{"formula": "ZrTiC (zirconium titanium carbide)", "sg": "Imma, no. 74", "xc": "r2SCAN, for the best-conducting or the mean polarisation", "remark": "above a zero of ε1 at 0.30 eV that is too damped to count", "energy of the lowest plasmon for the best-conducting or the mean polarisation [eV]": 16.59}
{"formula": "GaCrTeO6", "sg": "P42nm", "case": "temperature: 300, mass of: Te, mass: 61.0", "xc": "Boltzmann equation in r2SCAN+U, with Te's mass set to 61", "mean width of the phonons, as a share of their frequency, at 300 K by the Boltzmann equation in r2SCAN+U, with one element's mass changed [%]": 0.75, "share of the lattice thermal conductivity that is tunnelling between modes at 300 K by the Boltzmann equation in r2SCAN+U, with one element's mass changed [%]": 1.35, "share of the heat-carrying phonons' scattering that is by four-phonon collisions at 300 K by the Boltzmann equation in r2SCAN+U, with one element's mass changed [%]": 3.2, "free path beyond which half of the heat is carried at 300 K by the Boltzmann equation in r2SCAN+U, with one element's mass changed [nm]": 84.9}
{"formula": "Sc-Ni-In compound Sc12Ni6In", "sg": "Im-3, no. 204", "case": "(100)-oriented surface", "xc": "r2SCAN", "surface energy [J/m2]": 1.40}
{"formula": "Mn2 O1 Ra2 Sb2", "sg": "P6_3/mmc, no. 194", "xc": "r2SCAN+rVV10", "shear modulus [GPa]": 29, "Young's modulus [GPa]": 72}
{"formula": "Ge1 In2 S1", "sg": "I-42d, no. 122", "xc": "HSEsol", "net moment [μB/atom]": 0.00}
{"formula": "TaMoBeB", "sg": "Amm2", "xc": "r2SCAN", "energy of formation [eV/atom]": -0.59}
{"formula": "FePO4", "sg": "Cmcm", "case": "wavelength: 209", "experimental value": "FePO4 (phase not stated): refractive index 1.77 (at 589 nm, greatest principal value)", "xc": "HSE06 with independent particles, at long wavelengths", "long-wave refractive index by independent particles on HSE06's bands": 1.86, "long-wave birefringence by independent particles on HSE06's bands": 0.140}
{"formula": "K4BeP2 (potassium beryllium phosphide)", "sg": "R-3m, no. 166", "experimental value": "volume 32.36 Å³/atom (diffraction)", "xc": "r2SCAN+rVV10", "volume [Å³/atom]": 31.6}
{"formula": "Na2MgTe2", "sg": "Ibam", "xc": "r2SCAN+rVV10", "shear modulus [GPa]": 10, "Young's modulus [GPa]": 26}
{"formula": "Ti4GaC2", "sg": "Cmcm", "xc": "r2SCAN+rVV10", "mean ε2 of the transitions between bands from 800 to 2500 nm": 24.9, "mean absorption of a small sphere in water from 700 to 1350 nm [μm² per μm³]": 5.9, "mean absorption of a small sphere in water from 400 to 700 nm [μm² per μm³]": 13.0}
{"formula": "LiNbO3-type MgTiO3", "sg": "R3c, no. 161", "xc": "r2SCAN", "lattice thermal conductivity in its best direction at 300 K by the Boltzmann equation in r2SCAN [W/(m K)]": 12.62}
{"formula": "GaAlSe3 (gallium aluminum selenide)", "sg": "Cc, no. 9", "xc": "r2SCAN", "density [g/cm³]": 4.39, "energy above competing phases [meV/atom]": 3, "cohesive energy [eV/atom]": 3.65}